Computed values

ScAlN2 in P4/mmm
functional: PW91
remark: doubtful
mean electronic relative permittivity: 9.252
long-wavelength refractive index (mean over directions): 3.042

hexagonal silicon dioxide in P6₃22
functional: PBE
mean electronic relative permittivity: 2.147
long-wavelength refractive index (mean over directions): 1.465
birefringence (extraordinary less ordinary index): 0.007
measured: SiO2 (amorphous): electronic permittivity = 2.15 (high-frequency dielectric constant); SiO2 (amorphous, fused quartz): refractive index = 1.46 (visible); SiO2 (quartz (amethyst), P3121): size of the birefringence = 0.009 (single crystal)

cubic barium tin oxide in Pm3̄m
functional: PBE
remark: doubtful
mean electronic relative permittivity: 5.808
measured: electronic permittivity = 3.3 (single crystal, 298 K, flux-grown)

Cd3ZnS2Se2 in Cmm2
functional: PBEsol
remark: doubtful
mean electronic relative permittivity: 7.394
long-wavelength refractive index (mean over directions): 2.719

orthorhombic TaSbO₅ in Amm2
functional: PBEsol
mean electronic relative permittivity: 4.708

β-sodium disulfide
functional: PBE+D3(BJ)
remark: doubtful
mean electronic relative permittivity: 4.093
long-wavelength refractive index (mean over directions): 2.023

CuAu-ordered Ga₀.₅Al₀.₅As in P4̄m2, uniaxially strained by +2% along [001], zero transverse strain
functional: LDA
remark: doubtful
mean electronic relative permittivity: 11.82

tetragonal PbTiO3 in P4mm, +3.6% biaxial strain in the (100) plane
functional: PBEsol
mean electronic relative permittivity: 6.782
long-wavelength refractive index (mean over directions): 2.604
measured: unstrained PbTiO3 (P4mm): electronic permittivity = 6.25, refractive index = 2.668 (ceramic, at 633 nm)

TlBr in F-43m, on the lattice of TlCl
functional: PBE
mean electronic relative permittivity: 3.418
long-wavelength refractive index (mean over directions): 1.849
birefringence (extraordinary less ordinary index): 0.000
measured: unstrained TlBr (Pm-3m): refractive index = 2.35 (at 750 nm); unstrained TlBr (cubic, Pm-3m): electronic permittivity = 5.34

tetragonal ordered AlP₀.₅As₀.₅ in P4̄m2, uniaxially strained by +2% along [110], zero transverse strain
functional: PBEsol
remark: doubtful
mean electronic relative permittivity: 8.997

trigonal CdZn₅Se₆ in P3m1
functional: PBEsol
remark: doubtful
mean electronic relative permittivity: 7.545
long-wavelength refractive index (mean over directions): 2.747

CuAu-ordered GaP₀.₅As₀.₅, uniaxial [001] strain of +1%
functional: PBEsol
remark: doubtful
mean electronic relative permittivity: 12.34

tetragonal barium diselenide in I4/mmm
functional: LDA
remark: doubtful
mean electronic relative permittivity: 6.578
long-wavelength refractive index (mean over directions): 2.565

rock-salt lithium iodide, pressurized to 1 GPa
functional: PBEsol
mean electronic relative permittivity: 4.465
long-wavelength refractive index (mean over directions): 2.113
birefringence (extraordinary less ordinary index): 0.000
measured: LiI (Fm-3m) at ambient pressure: electronic permittivity = 3.82 (square of refractive index, labelled sodium D line), refractive index = 1.955 (at 589.3 nm)

monoclinic YSc₄InN₆ in Cm, +2.4% [010]/[001] shear strain
functional: PBEsol
remark: doubtful
mean electronic relative permittivity: 10.41
long-wavelength refractive index (mean over directions): 3.226

orthorhombic LiInBr₄ in Cmmm
functional: PBE+D3(BJ)
mean electronic relative permittivity: 4.386
long-wavelength refractive index (mean over directions): 2.094

hexagonal LaH₂F in P6/mmm
functional: PBE
mean electronic relative permittivity: 3.828

zinc-blende CdS in F-43m, +2% biaxial strain in the (001) plane
functional: PBE
remark: doubtful
mean electronic relative permittivity: 6.292
long-wavelength refractive index (mean over directions): 2.508
measured: unstrained CdS (hawleyite, F-43m): refractive index = 2.5 (at 589 nm); unstrained CdS (zincblende, F-43m): electronic permittivity = 5.27

wurtzite magnesium telluride in P6₃mc, (0001) plane strained biaxially by +1%, remaining dimensions unchanged
functional: PBEsol
mean electronic relative permittivity: 5.565
long-wavelength refractive index (mean over directions): 2.359
birefringence (extraordinary less ordinary index): 0.024

layered LCO in R3̄m, (0001) biaxial strain, ε = +3%
functional: PBEsol+U
mean electronic relative permittivity: 6.176
long-wavelength refractive index (mean over directions): 2.485

cubic GeHfO₄ in F4̄3m
functional: PBEsol
mean electronic relative permittivity: 2.298
long-wavelength refractive index (mean over directions): 1.516
birefringence (extraordinary less ordinary index): 0.000

cubic zinc(II) selenide, (001) biaxial strain, ε = -2%
functional: PBEsol
remark: doubtful
mean electronic relative permittivity: 7.402
long-wavelength refractive index (mean over directions): 2.721
measured: unstrained ZnSe (F-43m): electronic permittivity = 5.7; unstrained ZnSe (cubic, F-43m): refractive index = 2.6 (single crystal, at 633 nm)

3C-SiC in F-43m
functional: PBE+D3(BJ)
mean electronic relative permittivity: 6.944
long-wavelength refractive index (mean over directions): 2.635
birefringence (extraordinary less ordinary index): 0.000
measured: electronic permittivity = 6.5 (3C), refractive index = 2.7104 (cubic, at 467 nm, 300 K, high purity, defect free); SiC (α (4H or 6H)): size of the birefringence = 0.043 (single crystal, at 589 nm)

wurtzite beryllium telluride
functional: PBE
mean electronic relative permittivity: 7.501
measured: BeTe (zinc blende, F-43m): electronic permittivity = 7 (298 K, infrared reflection)